Computed values

crystal, space group, system, functional, result, measured
Ga2SnI8, C2/m, no spin, r²SCAN+rVV10, ΔE_f -0.53 eV atom⁻¹, -
SnCoNb half-Heusler (210), -, spin-unpolarized, DFT-r2SCAN, γ_surf 2.47 J/m², -
AlAsO3, R-3, -, r²SCAN+D4, ε(0) 7.0, -
Au3Y3Sb4, I-43d, -, DFT-HSE06, calculated E_g (direct) 1.11 eV, -
InGaTe3, Cc, -, DFT-HSE06, calculated energy band gap 1.51 eV, -
Fe2RbP2, I4/mmm, sodium interstitial (Na_i), DFT-r2SCAN, partial atomic volume of a single added Na atom 28.3 Å³; M_tot(host cell + one Na atom) − M_tot(host cell) 0.00 μ_B, -
Pt2CuAl, P4/mmm, -, DFT-r2SCAN, calculated density 14.51 g/cm3; formation energy ΔE_cp relative to the most competing phases 11 meV/atom; energy of cohesion 5.46 eV atom⁻¹; total DOS at the Fermi energy 0.18 per eV per atom, -
Sn2Rh2Ba, I4/mmm, -, DFT-PBEsol, shear modulus 36 GPa; elastic modulus 93 GPa, -
AuKO, I4/mmm, -, r²SCAN+U, magnetization M 0.00 Bohr magnetons per atom, -
HgCu2SiTe3S, Cm, nickel interstitial (Ni_i), "the study of a defect (r²SCAN+rVV10, against HSE06's band edges)", "defect formation energy E_f (E_F at midgap, most favorable chemical potentials) 1.77 eV; interstitial formation energy at mid-gap (elemental reference) 1.06 eV", -
Fe4RhAl2, R-3m, (11-20) surface, DFT-r2SCAN, workfunction 4.71 eV, -
Sn2Zn2As3P (11-1), C2, -, r²SCAN+rVV10, γ_surf 0.83 J/m², -
Sc2Y2Ge2O, I4/mmm, -, DFT-r2SCAN, calculated density 5.14 g/cm3; energy of cohesion 5.49 eV atom⁻¹; total DOS at the Fermi energy 0.352 per eV per atom, -
Ga2Zr3, P4/mbm, -, DFT-r2SCAN, mean atomic volume 20.0 Å³/atom, volume 19.94 Å³/atom (diffraction)
ScLa3O6, R-3, zinc interstitial (Zn_i), "the study of a defect (r²SCAN, against HSE06's band edges)", "defect formation energy E_f (E_F at midgap, most favorable chemical potentials) 1.48 eV; interstitial formation energy at mid-gap (elemental reference) 1.48 eV", -
PtIn, C2/m, (31-3) surface, DFT-r2SCAN, workfunction 4.58 eV, -